DFT results

TaAu3Se2Te2 (Cmm2) | PET-OMAD-S (machine-learned potential) | bulk modulus B0 29 GPa
Ag3CaSr2 (P4/mmm) | PBEsol | bulk modulus B0 35 GPa
InCuPd2 (P4/mmm) | r2SCAN | bulk modulus B0 154 GPa
FeSi (Pm-3m), at 3 GPa | PBEsol | bulk modulus B0 274 GPa; vs measured: FeSi (Pm-3m): bulk modulus = 225 GPa (powder, experimental equation of state to 67 GPa)
Al2PAs (C2/m) | PET-OMAD-S (machine-learned potential) | bulk modulus B0 67 GPa
Ti2N2O (I4/mmm) | PET-OMAD-S (machine-learned potential) | bulk modulus B0 174 GPa
V2Nb2TaN5 (P3m1) | SevenNet-l3i5 (machine-learned potential) | bulk modulus B0 277 GPa
Ba3SSe2 (Immm) | r2SCAN | bulk modulus B0 41 GPa